Simulation summary

## In2PN (R3m)
HSE03 results
computed energy gap: 0.0 eV

## antifluorite potassium selenide (Fm$\bar{3}$m), in the K$_{2}$S lattice
PBE results
computed energy gap: 2.4 eV

## CoZnO$_{2}$ (P3m1), spin-polarized, FM
r2SCAN results
remark: doubtful: so small a gap may close between the k-points
computed energy gap: 0.0 eV

## Ge$_{3}$SiO$_{8}$ (P2/m)
GLLB-SC results
computed energy gap: 3.8 eV

## WMo$_{3}$S$_{8}$ (Pmm2)
HSE06 results
computed energy gap: 1.5 eV

## NiAl$_{7}$ (I4/mmm)
r2SCAN results
computed energy gap: 0.0 eV

## FeTeSe (Pmn2$_{1}$), +1% isotropic strain within the (001) plane
PBE results
computed energy gap: 0.2 eV

## Cd$_{6}$S$_{5}$Se (P3m1), +0.8% isotropic strain within the (10$\bar{1}$0) plane
optB88-vdW results
computed energy gap: 0.5 eV

## CuMnO$_{2}$ (P$\bar{1}$), +1.5% isotropic strain within the (001) plane
PBEsol results
computed energy gap: 0.6 eV

## PbZnSe$_{2}$ (R3m)
PBEsol results
computed energy gap: 0.5 eV

## cesium lead chloride (I4/mcm)
PBE0 results
computed energy gap: 3.6 eV

## CdI2-type hafnium disulfide, uniaxial strain ∥ [11$\bar{2}$0]: +1%
GW (G0W0@PBE) results
computed energy gap: 1.8 eV
experiment: unstrained HfS2 (P-3m1): band gap 2.06 eV (20 K, transmittance and thermoreflectance)